First-principles data

We ran DFT-PBEsol on Au₈SnZn₂ (C2/m, #12) and found that its mean atomic volume is 17.0 A^3/atom.

When unstrained C34H16 (P21/c) is measured, the volume is 9.23 Å³/atom (100 K, diffraction). We ran HSE06+D3 on C₃₄H₁₆ (P2₁/c, #14) ((001) plane strained biaxially by -2.25%) and found that its mean atomic volume is 9.2 A^3/atom.

We ran optPBE-vdW on zinc-blende BeS (F-43m) (+0.75% biaxial strain in the (111) plane) and found that its mean atomic volume is 14.8 A^3/atom.

We ran optB88-vdW on MoNb₂Se₈W (Pmm2, #25) (uniaxial [100] strain of +1.5%) and found that its mean atomic volume is 22.5 A^3/atom.

When KSbSr (P6₃/mmc, #194) is calculated with HSE12, the mean atomic volume is 35.3 A^3/atom.

When IMgSbTe₂ (C2/m, #12) is calculated with DFT-PBEsol, the mean atomic volume is 31.7 A^3/atom.

We ran DFT (LDA) on Cs2H2Te (C2/c) (+1% biaxial strain in the (010) plane) and found that its mean atomic volume is 31.7 A^3/atom.

When AsFMgO₄Pb (C2/c, #15) is calculated with DFT-PBEsol, the mean atomic volume is 13.3 A^3/atom.